We ran r2SCAN+rVV10 on Li₂MgBi (Fm3̄m) and found that its V/N is 20.6 Å3/atom. When Na2O2 (P63/mmc) is calculated with r2SCAN, the V/N is 12.2 Å3/atom. In experiments on Na2O2 (P-62m), the volume is 12.48 Å³/atom (diffraction). We ran r2SCAN on Zr₆Ti₄Sb₇ (P3̄1m) and found that its V/N is 21.0 Å3/atom. When lanthanum oxide bromide (P4/nmm) is calculated with r2SCAN, the V/N is 21.9 Å3/atom. Experimentally, LaOBr (P4/nmm) has a volume of 21.07 Å³/atom (diffraction). We ran r2SCAN+rVV10 on MgSc₂Te₄ (R3̄m) and found that its V/N is 28.9 Å3/atom. When YNi₃H (P6₃/mmc) is calculated with r2SCAN, the V/N is 11.7 Å3/atom. When Na₅Cr(PO₄)₂F₂ (P3̄) is calculated with r2SCAN+U, the V/N is 11.9 Å3/atom. Experiment gives Na5Cr(PO4)2F2 (P3) a volume of 11.96 Å³/atom (diffraction). We ran r2SCAN on RbBr₂F (Pmc2₁) and found that its V/N is 30.7 Å3/atom. We ran r2SCAN on TlSe-type thallium indium telluride and found that its V/N is 34.1 Å3/atom. As measured, it has a volume of 32.28 Å³/atom (diffraction). When Li₈Ca₃MgF₁₆ (P4/nmm) is calculated with r2SCAN, the V/N is 10.2 Å3/atom. We ran r2SCAN+rVV10 on Sb₂TeCl (R3̄m) and found that its V/N is 32.3 Å3/atom. We ran r2SCAN+rVV10 on CaPbTe2 (P4/mmm) and found that its V/N is 33.2 Å3/atom. We ran r2SCAN+rVV10 on ZrICl (C2/m) and found that its V/N is 27.0 Å3/atom. We ran r2SCAN+rVV10 on Pb2SnI2Cl4 (R-3m) and found that its V/N is 32.9 Å3/atom. When PbLaGaS₄ (P2₁) is calculated with r2SCAN, the V/N is 26.4 Å3/atom. We ran r2SCAN on ordered In₀.₅Ga₁.₅Se₃ (P3₁) and found that its V/N is 26.5 Å3/atom.